Calculations on monoclinic Y$_6$C$_2$NO$_3$ (space group #12) (4 GPa) with DFT (r2SCAN) (remark: without LO-TO splitting) yield a highest phonon wavenumber at q = 0 (without LO–TO splitting) of 577 cm⁻¹.

Calculations on Zr4PdAg (space group I422) with r2SCAN+SOC yield a cell volume per atom of 20.7 Å^3/atom.

With vdW-DF2, we obtain for SrSb3 (space group C2/m) a cell volume per atom of 37.9 Å^3/atom.

With DD-RSH-CAM, we obtain for orthorhombic BeSiN$_2$ (under biaxial strain of +1.6% in the (001) plane) a calculated lowest direct bandgap of 7.841 eV.

Calculations on tetragonal SrSeO$_4$ (space group #88) ((001)-plane biaxial strain: -2.25%, cell clamped out of plane) with DFT (r2SCAN) yield a static relative permittivity of 8.9.

With DFT (PBEsol), we obtain for NaIBr2 (space group P63/mmc) (remark: doubtful) a mean electronic dielectric constant ε$_∞$ of 3.901 and a directionally averaged long-wavelength refractive index of 1.975.

With TM, we obtain for orthorhombic LaNbO$_4$ (space group #36) a cell volume per atom of 13.5 Å^3/atom. In experiments on LaNbO4 (C2/c), the volume is 13.95 Å³/atom (diffraction).

With DFT (PBEsol), we obtain for tetragonal AuMn$_2$Zn (space group #119) (remark: not the ground state) an incompressibility of 125 GPa.

Calculations on AgCu2AsSe4 (space group Pmn21) with DFT (r2SCAN) yield a softest optical mode frequency at q = 0 (negative if unstable) of 32.37 cm⁻¹.

Calculations on Cd2SnSiP4 (space group I-4) with HISS+SOC yield a calculated lowest direct bandgap of 2.364 eV.

Calculations on CaZnHgF6 (space group Imm2) with r2SCAN+D4 yield an average electron effective mass of 0.50 m_0.

With DFT (PBEsol), we obtain for tetragonal CoGa$_2$ (space group #123) ((110)-plane biaxial strain: +2%, cell clamped out of plane) an e-ph coupling constant of 0.367 and a mean free path l$_e$ of conduction electrons at 300 K of 10.13 nm.

Calculations on trigonal Y$_2$LuAuZn$_2$ (space group #164) with PBEsol+SOC yield a calculated E$_{gap}$ of 0.00 eV.

Calculations on BaMg2SeS2 (space group Immm) (+3% uniaxial strain along [001]) with GLLB-SC yield a calculated lowest direct bandgap of 3.897 eV.

With WC, we obtain for orthorhombic ScAlN$_2$ (space group #59) (uniaxial strain ε = -1.5% along [100]) a calculated lowest direct bandgap of 0.764 eV.

With DFT (r2SCAN), we obtain for hexagonal Mo$_2$AuC (space group #194) a cell volume per atom of 14.0 Å^3/atom.